* Zr-Pt compound Zr$_3$Pt (Pm$\bar{3}$n): MS2 atomic volume 19.8 Å³/atom
* MgHg$_3$TeSe$_3$ (Cm): DFT (LDA) atomic volume 29.0 Å³/atom
* TiGeO$_4$ (Cmmm): SCAN+rVV10 atomic volume 9.9 Å³/atom
* bismuth(III) selenide (P2$_1$/m): PET-OMAD-S (machine-learned potential) atomic volume 30.3 Å³/atom; vs experiment: Bi2Se3 (R-3m): volume = 28.38 Å³/atom (diffraction)
* Pb2CdSnS4 (R-3m): DFT-r2SCAN atomic volume 24.4 Å³/atom
* Na$_2$RaSiS$_4$ (I$\bar{4}$2m): r²SCAN+D3(BJ) atomic volume 24.9 Å³/atom
* KRbLaYTe$_4$ (P2/m), -1.6% biaxial strain in the (001) plane: DFT-PBEsol atomic volume 36.4 Å³/atom
* K-Li-Bi compound KLi$_2$Bi (Pmmn): SevenNet-0 (machine-learned potential) atomic volume 29.0 Å³/atom